TiSiC2 in P63mc, -1.5% axial strain in the [1-100] direction; SevenNet-l3i5 (machine-learned potential); lowest optical phonon at the zone centre (negative if imaginary) 84.19 cm⁻¹
α-quartz germanium dioxide; GGA-PBEsol; lowest optical phonon at the zone centre (negative if imaginary) 118.3 cm⁻¹; mean electronic relative permittivity 3.176; long-wavelength refractive index (mean over directions) 1.782 [observed: refractive index = 1.71 (hexagonal); GeO2 (P42/mnm): electronic permittivity = 4.4 (along c)]
SrAu5 in P6/mmm, +0.75% axial strain in the [0001] direction; LDA; lowest optical phonon at the zone centre (negative if imaginary) 43.92 cm⁻¹
PbSb2O6 in P-31m, +2.4% biaxial strain in the (10-10) plane, other dimensions held; r²SCAN; lowest optical phonon at the zone centre (negative if imaginary) 51.10 cm⁻¹; mean electronic relative permittivity 4.071; long-wavelength refractive index (mean over directions) 2.018 [observed: unstrained PbSb2O6 (P-31m): refractive index = 2.092 (at 589 nm, in the basal plane, immersion in Cargille liquids)]
ScVAlC in P-6m2; PET-OMat-S (machine-learned potential); lowest optical phonon at the zone centre (negative if imaginary) 82.79 cm⁻¹
Ge5C3 in P-43m, +2% axial strain in the [001] direction; GGA-PBE; lowest optical phonon at the zone centre (negative if imaginary) 135.7 cm⁻¹
Zr2CN in P4/mmm, -3% axial strain in the [001] direction; GGA-PBEsol; lowest optical phonon at the zone centre (negative if imaginary) 224.5 cm⁻¹
zinc blende ZnO, +2% equibiaxial strain in (111), other strain components zero; GGA-PBE; lowest optical phonon at the zone centre (negative if imaginary) 330.1 cm⁻¹
Ge2P2Te, 2D sheet, -2.4% in-plane biaxial strain; MACE-MPA-0 (machine-learned potential); lowest optical phonon at the zone centre (negative if imaginary) 22.12 cm⁻¹
CdZnTe2 in P-4m2; PET-MAD-S 1.6+D3(BJ) (machine-learned potential); lowest optical phonon at the zone centre (negative if imaginary) 47.08 cm⁻¹
wurtzite gallium arsenide, +1.5% [0001] uniaxial strain, lateral dimensions fixed; r²SCAN; lowest optical phonon at the zone centre (negative if imaginary) 62.31 cm⁻¹
YScGaN3 in Imm2; MACE-MPA-0 (machine-learned potential); lowest optical phonon at the zone centre (negative if imaginary) -173.1 cm⁻¹
yttrium niobate in Pmn21; MACE-MPA-0 (machine-learned potential); lowest optical phonon at the zone centre (negative if imaginary) -46.50 cm⁻¹
SnSi3O8 in Immm; r²SCAN; lowest optical phonon at the zone centre (negative if imaginary) -47.83 cm⁻¹
SnBi2Te4, 2D sheet, at the lattice parameters of GeBi2Te4; GGA-PBEsol; lowest optical phonon at the zone centre (negative if imaginary) 27.90 cm⁻¹
SrCaO2 in R-3m, P = 2 GPa; rigid-ion Morse (force field); lowest optical phonon at the zone centre (negative if imaginary) 169.7 cm⁻¹
4H-zinc sulfide in P63mc, (0001)-plane biaxial strain: -0.8%; GGA-PBE; lowest optical phonon at the zone centre (negative if imaginary) 55.62 cm⁻¹; mean electronic relative permittivity 5.956; long-wavelength refractive index (mean over directions) 2.441; birefringence (extraordinary less ordinary index) 0.025 [observed: unstrained ZnS (phase not stated): electronic permittivity = 5.105, refractive index = 2.356 (298 K); unstrained ZnS (wurtzite, P63mc): size of the birefringence = 0.02]
antimony telluride, 2D sheet, -1% in-plane biaxial strain; r²SCAN; lowest optical phonon at the zone centre (negative if imaginary) 45.44 cm⁻¹
MgAlCH in P4/mmm; SevenNet-0 (machine-learned potential) (remark: doubtful: it relaxed to a cell whose proportions differ from the given one's by over 8%); lowest optical phonon at the zone centre (negative if imaginary) 184.5 cm⁻¹
Cu2RhCoAl4 in P4/mmm; SevenNet-l3i5 (machine-learned potential); lowest optical phonon at the zone centre (negative if imaginary) 18.30 cm⁻¹
palladium ditelluride in P-3m1, +2% axial strain in the [1-100] direction; GGA-PBEsol; lowest optical phonon at the zone centre (negative if imaginary) 78.05 cm⁻¹
SnSiO4 in R-3m; SevenNet-0 (machine-learned potential); lowest optical phonon at the zone centre (negative if imaginary) -111.7 cm⁻¹
Pt3Cu in Pmmm, P = 7.5 GPa; PET-MAD-S 1.6 (machine-learned potential); lowest optical phonon at the zone centre (negative if imaginary) 81.41 cm⁻¹
GeSiO4 in Cmmm; WC; lowest optical phonon at the zone centre (negative if imaginary) 140.7 cm⁻¹